DFT results

GeO4Si (P21) (biaxial ε_∥ = -0.75%, (001) plane) was studied in PET-MAD-S 1.6 (machine-learned potential), where its mean atomic volume equals 14.3 Å3/atom.

In the lab, unstrained ScAlO3 (Pnma) shows a volume of 9.30 Å³/atom (diffraction). ScAlO3 (C2/m) (-1.5% biaxial strain in the (001) plane) was studied in rigid-ion Morse (force field), where its mean atomic volume equals 10.2 Å3/atom.

Experimentally, unstrained SiC (α, P63mc) has an electron mass of 0.6 m_e (averaged effective mass). 14H-SiC (P3m1) (-0.75% biaxial strain in the (10-10) plane) was studied in PBE, where its average electron effective mass equals 0.46 m_e.

CdHgTe2 (R-3m) was studied in PBEsol, where its heat of formation equals -0.14 eV per atom.